Task: estimate the rSCAN result for AlIn$_{3}$O$_{6}$ [R3, No. 146] (remark: doubtful: it includes the strain energy of another functional's geometry).
Answer: formation energy -2.20 eV/atom

Task: estimate the PET-OMAD-S (machine-learned potential) result for Hf$_{2}$Ru$_{5}$N$_{7}$ [C2/m, No. 12].
Answer: G$_{VRH}$ 98.12 GPa and Young's modulus (Voigt–Reuss–Hill average) 262.9 GPa

Q: What does DFT (PBEsol) give for CeAlSn [I4$_{1}$md, No. 109] (-2.4% (001) biaxial strain) (remark: doubtful)?
A: The density of states within about 0.2 eV of the Fermi energy is 2.422 states/eV per atom.

Task: estimate the PET-OMAD-S+D3(BJ) (machine-learned potential) result for Mg$_{2}$SnSiN$_{4}$ [I$\bar{4}$, No. 82] (+2% (001) biaxial strain).
Answer: total energy per atom referenced to zero strain 3.141 meV per atom and mean in-plane stress (negative in compression) 2.190 GPa

Q: What does r2SCAN meta-GGA give for CdZn$_{2}$SeTe$_{2}$ [Cm, No. 8] (-2.4% (010) biaxial strain)?
A: The maximum first-shell bond length around selenium is 2.628 Å and the lattice strain Δd/d$_{0}$ of the (010) planes is 2.067 %.

Q: What does r2SCAN meta-GGA give for SnGe [P3m1, No. 156] (+1% (0001) biaxial strain)?
A: The atomic volume is 29.4 Å³/atom.

Task: estimate the DFT (PBEsol) result for Re$_{2}$Al [I4/mmm, No. 139] (with the lattice vectors of Au$_{2}$Al).
Answer: ρλ figure of merit for basal-plane transport 11.80 10⁻¹⁶ Ω m² and c-axis resistivity scaling figure of merit (ρ$_{0λ}$) 8.377 10⁻¹⁶ Ω m²

Task: estimate the DFT-LDA result for SnGe$_{9}$ [Imm2, No. 44].
Answer: density of states within about 0.2 eV of the Fermi energy 0.025 states/eV per atom

Q: What does DFT (PBE) give for Ti$_{4}$H$_{5}$ [P$\bar{4}$2m, No. 111] (ε$_{biax}$ = +3% in the (001) plane, all other strains zero)?
A: The mean distance to the closest neighbouring atom is 1.920 Å, the shortest Ti–X distance (X in the first shell) is 1.910 Å and the maximum first-shell bond length around titanium is 1.961 Å.

Q: What does DFT (PBEsol) give for InAlN$_{2}$ [Pmc2$_{1}$, No. 26]?
A: The atomic volume is 12.7 Å³/atom.

Experimentally, LiAu3 (Pm-3m) has a volume of 15.68 Å³/atom (diffraction).
Q: What does SevenNet-l3i5 (machine-learned potential) give for LiAu$_{3}$ [Pm$\bar{3}$m, No. 221]?
A: The atomic volume is 16.9 Å³/atom.

Task: estimate the DFT (PBEsol) result for TlGaSeTe [P4mm] (at 6 GPa).
Answer: lattice parameter along the a axis 3.404 Å, lattice parameter c 7.628 Å, density 9.031 g/cm^3, mean distance to the closest neighbouring atom 2.943 Å, shortest Se–X distance (X in the first shell) 2.731 Å and maximum first-shell bond length around selenium 2.731 Å

Experiment gives SmAlGe (I41md) a = 4.193, c = 14.573 Å (LaPtSi-type tetragonal, 300 K, powder XRD).
Task: estimate the DFT-LDA result for SmAlGe [I41md].
Answer: density 6.497 g/cm^3, mean distance to the closest neighbouring atom 2.675 Å, lattice parameter along the a axis 4.182 Å, lattice parameter c 14.61 Å and mean Sm-site bond distance (CN = 12) 3.202 Å

Task: estimate the GFN1-xTB (tight binding) result for SiSn [R3m, No. 160] (-1% (0001) biaxial strain).
Answer: total energy per atom referenced to zero strain 1.614 meV per atom and mean in-plane stress (negative in compression) -0.928 GPa

Q: What does PW91 give for CrWN2 [Pmm2] (+2% uniaxial strain along [010])?
A: The density of states within about 0.2 eV of the Fermi energy is 0.650 states/eV per atom and the mean magnitude of the group velocity on the Fermi surface is 3.301 10⁵ m/s.

Q: What does DFT (PBE) give for aluminum orthotantalate [I4$_{1}$md, No. 109] (+1.5% (001) biaxial strain)?
A: The effective mass of electrons is 1.15 m0.

Task: estimate the DFT (PBEsol) result for Co$_{7}$Pd$_{3}$ [P3m1, No. 156] ([1$\bar{1}$00] axis strained uniaxially by +1%).
Answer: calculated band gap 0.00 eV

Task: estimate the r2SCAN meta-GGA result for Sn3GePb2 [Imm2].
Answer: calculated band gap 0.00 eV

Q: What does optB88-vdW give for Hf3TiSe8 [C2/m]?
A: The formation energy is -1.39 eV/atom.

Task: estimate the DFT-LDA result for β-Nb2N [P-31m].
Answer: density of states within about 0.2 eV of the Fermi energy 0.385 states/eV per atom

Q: What does MACE-MPA-0 (machine-learned potential) give for TiTaAlC [P-3m1] (P-3m1 order with 0% unlike pairs)?
A: The atomic volume is 14.1 Å³/atom.

In experiments on SiC (phase not stated), the formation enthalpy is -65.3 kJ/mol (298 K).
Q: What does PBE+D4 give for carborundum [P$\bar{6}$m2, No. 187]?
A: The formation energy is 1.01 eV/atom.

Task: estimate the PBE+D3(BJ) result for TaNb$_{3}$Te$_{8}$ [P2/m, No. 10].
Answer: formation energy -0.39 eV/atom

Q: What does DFT (PBEsol) give for GaAl2Sb3 [P3m1] (remark: without LO-TO splitting)?
A: The highest-frequency Γ mode without LO–TO splitting is 322 1/cm.